| crystal | space group | case | functional | remark | result | experimental value |
|---|---|---|---|---|---|---|
| MgZnC | P4/nmm | 3 + 3 superlattice | GGA-PBEsol | - | E_onset (α = 10 μm⁻¹) 2.040 eV; R at 589 nm 34.97 %; index of refraction n for 589 nm light 3.816; optical constant k at λ = 589 nm 0.528; index of refraction n for 193 nm light 1.863; optical constant k at λ = 193 nm 2.528 | - |
| ordered Hf₀.₅Ti₀.₅V₃ | P2₁/m | 2 + 2 superlattice | HSE | - | density of states within about 0.4 eV of the Fermi energy 0.992 states/eV per atom | - |
| CaBi₂O₄ | C2/m | - | WC | - | E_onset (α = 10 μm⁻¹) 3.377 eV; R at 589 nm 19.27 %; index of refraction n for 589 nm light 2.565; optical constant k at λ = 589 nm 0.005; index of refraction n for 193 nm light 2.281; optical constant k at λ = 193 nm 1.631 | - |
| L12 TiPt3 | Pm-3m | - | r²SCAN | - | volume per atom 15.1 Å³/atom | volume = 14.80 Å³/atom (diffraction) |
| RbAuC₂ | P4/mmm | - | GGA-PBEsol | - | theoretical bandgap energy 1.91 eV | - |
| TiSnS₄ | C2/m | - | SCAN+rVV10 | - | theoretical bandgap energy 0.00 eV | - |
| Pd2B | Pnnm | - | r²SCAN | - | Debye temperature (elastic) 320.8 K | - |
| CsCl-type HfRh | - | - | MS-PBEl | - | density of states within about 0.4 eV of the Fermi energy 0.909 states/eV per atom | - |
| Ti6AgAu | F4132 | 2 + 2 superlattice | PET-OMAD-S (machine-learned potential) | - | polycrystalline shear modulus in the Voigt-Reuss-Hill approximation 66.51 GPa; Hill-averaged Young's modulus 169.7 GPa; ν (Hill average) 0.276; polycrystalline longitudinal sound velocity 5.310 km/s; transverse acoustic velocity v_T in polycrystalline form 2.954 km/s; Debye temperature (elastic) 387.7 K | - |
| Ba₂Sr₃Pt | Immm | - | GGA-PBEsol | - | ΔE_f -0.30 eV atom⁻¹ | - |
| Hf4CuZnGa2 | R-3m | - | GGA-PBEsol | - | ΔE_f -0.29 eV atom⁻¹ | - |
| Sc₃TiNiPt | Pmma | 2 + 2 superlattice | GGA-PBEsol | - | ρ 6.939 g/cm3; average nearest-neighbor distance 2.747 Å; lattice parameter a 4.543 Å; b-axis length 10.05 Å; c 9.156 Å; average distance from Ni to its 13 nearest neighbors 2.905 Å | - |
| V₃Mo₃Sn₂ | R-3 | 2 + 2 superlattice | GGA-PBEsol | - | volume per atom 15.4 Å³/atom | - |
| ZnGa₂S₄ (zinc thiogallate) | P-42m | - | HSE | - | CBM effective mass 0.23 m₀ | - |
| ordered TaAs₀.₅P₀.₅ | Pmm2 | 4 + 4 superlattice | LDA | doubtful: it includes the strain energy of another functional's geometry | ΔE_f -0.78 eV atom⁻¹ | - |
| Rb₂K₂ZnCdPbSn | Cm | 1 + 1 superlattice | GGA-PBEsol | - | volume per atom 37.9 Å³/atom | - |